Q: What does rev-vdW-DF2 give for PtSeTe in P3m1?
A: The unit-cell parameter a is 3.939 Å and the lattice constant c is 5.058 Å.

Q: What does PBE give for PtPd in I4$_{1}$/amd?
A: The unit-cell parameter a is 3.969 Å, the lattice constant c is 7.818 Å, the density is 16.26 g cm⁻³, the average nearest-neighbor distance ⟨d$_{NN}$⟩ is 2.786 Å and the minimum distance between any two atoms is 2.786 Å.

Q: What does LDA give for ordered Sn$_{0.125}$Si$_{0.375}$Ge$_{0.5}$ in P3m1?
A: The unit-cell parameter a is 3.967 Å and the lattice constant c is 13.13 Å.

Task: estimate the rVV10 result for GeSb$_{2}$Se$_{2}$Te$_{2}$ in R3m.
Answer: unit-cell parameter a 4.226 Å and lattice constant c 40.65 Å

Q: What does PBEsol give for GaAl3P3As in Cm (under -1% of biaxial strain in the (001) plane (on the ordered crystal's own axes))?
A: The unit-cell parameter a is 12.80 Å, the unit cell dimension b is 3.861 Å and the lattice constant c is 6.799 Å.

Task: estimate the PBEsol result for Pb at the Ag position in CsAgO in I4/mmm (dopant: Pb, 25%).
Answer: unit-cell parameter a 10.50 Å, lattice constant c 6.024 Å, average bond length at the dopant site (2 nearest neighbors) 2.197 Å and relative change in mean atomic volume 5.218 %

Q: What does PBEsol give for Sc3GaAl2N6 in P1?
A: The unit-cell parameter a is 3.335 Å, the unit cell dimension b is 4.929 Å and the lattice constant c is 9.046 Å.

Task: estimate the PBE result for ZnInAlS4 in R3m.
Answer: unit-cell parameter a 3.953 Å and lattice constant c 32.50 Å

Task: estimate the PBE+D3(BJ) result for arsenic triselenide (As$_{2}$Se$_{3}$) in C2/m.
Answer: unit-cell parameter a 13.24 Å, unit cell dimension b 3.750 Å and lattice constant c 9.274 Å
In experiments on it, a = 13.37, b = 3.73, c = 9.31 Å (powder, diffraction, on the paper's own axes).

Task: estimate the PBEsol result for scandium oxide (Sc$_{2}$O$_{3}$) in R-3c.
Answer: unit-cell parameter a 5.314 Å, lattice constant c 14.13 Å, density 3.977 g cm⁻³, average nearest-neighbor distance ⟨d$_{NN}$⟩ 2.058 Å and minimum distance between any two atoms 2.058 Å
Experiment gives Sc2O3 (body-centred cubic, Ia-3) a density of 3.864 g/cm³.

Task: estimate the PBEsol result for SrCaCu$_{2}$O$_{4}$ in P4/mmm.
Answer: unit-cell parameter a 3.858 Å and lattice constant c 6.586 Å

Task: estimate the PBEsol result for Au at the Pd position (site 2 of 4) in ordered PdSi$_{0.25}$Ge$_{0.75}$ in P2$_{1}$/m (dopant: Au, 6.25%).
Answer: unit-cell parameter a 5.710 Å, unit cell dimension b 3.553 Å, lattice constant c 12.34 Å, average bond length at the dopant site (10 nearest neighbors) 2.762 Å and relative change in mean atomic volume 0.936 %

Q: What does PBEsol give for Cs$_{4}$HfZrI$_{12}$ in R-3m?
A: The unit-cell parameter a is 8.159 Å, the lattice constant c is 39.89 Å, the density is 5.034 g cm⁻³, the average nearest-neighbor distance ⟨d$_{NN}$⟩ is 3.112 Å and the average nearest-neighbor distance for iodine atoms is 2.837 Å.

Task: estimate the PBEsol result for sulvanite-type copper tantalum sulfide in P-43m.
Answer: unit-cell parameter a 5.448 Å
In the lab, it shows a = 5.519 Å (powder, X-ray diffraction).

Task: estimate the r2SCAN result for ordered Hf$_{0.5}$Ti$_{0.5}$W$_{2}$ in F-43m.
Answer: unit-cell parameter a 7.520 Å

Task: estimate the PBEsol result for Mn substituting for Ru in RuRhAl2 in P4/mmm (12.5% Mn).
Answer: unit-cell parameter a 2.973 Å, lattice constant c 5.945 Å, average bond length at the dopant site (8 nearest neighbors) 2.610 Å and relative change in mean atomic volume 0.004 %

Task: estimate the PBEsol result for S at the N position (site 1 of 4) in Hf$_{2}$Ti$_{3}$CN$_{4}$ in R3m (dopant: S, 25%).
Answer: unit-cell parameter a 3.133 Å, lattice constant c 40.05 Å, average bond length at the dopant site (6 nearest neighbors) 2.580 Å and relative change in mean atomic volume 10.43 %

Q: What does PBE give for TiNiSi2 in Pmn21?
A: The unit-cell parameter a is 3.807 Å, the unit cell dimension b is 5.524 Å, the lattice constant c is 4.986 Å, the density is 5.154 g cm⁻³, the average nearest-neighbor distance ⟨d$_{NN}$⟩ is 2.423 Å and the minimum distance between any two atoms is 2.368 Å.

Task: estimate the r2SCAN result for Hf$_{2}$ZrTi$_{2}$N$_{5}$ in Imm2.
Answer: unit-cell parameter a 3.138 Å, unit cell dimension b 4.440 Å and lattice constant c 15.68 Å

Task: estimate the LDA result for La substituting for Ba in BaSrCuO2Br in R3m (1 in 4).
Answer: unit-cell parameter a 4.096 Å, lattice constant c 27.51 Å, average bond length at the dopant site (3 nearest neighbors) 2.226 Å and relative change in mean atomic volume -1.962 %

Task: estimate the PBE+D3(BJ) result for W$_{3}$MoSe$_{6}$Te$_{2}$ in P3m1.
Answer: unit-cell parameter a 3.333 Å and lattice constant c 26.02 Å

Q: What does PBE+D3(BJ) give for TiVS$_{4}$ in P-3m1 (with -2.4% equibiaxial strain applied parallel to (0001))?
A: The unit-cell parameter a is 3.181 Å and the lattice constant c is 11.25 Å.

Q: What does PBE give for silicon-III?
A: The unit-cell parameter a is 6.656 Å.
Experimentally, it has a = 6.636 Å (Si(III), cI16, metastable phase made under pressure).

Q: What does r2SCAN give for O substituting for C (next to 2 Hf and 4 Zr) in HfZrC2 in P4/mmm (6.25% O)?
A: The unit-cell parameter a is 3.299 Å, the lattice constant c is 4.668 Å, the average bond length at the dopant site (6 nearest neighbors) is 2.379 Å and the relative change in mean atomic volume is -0.418 %.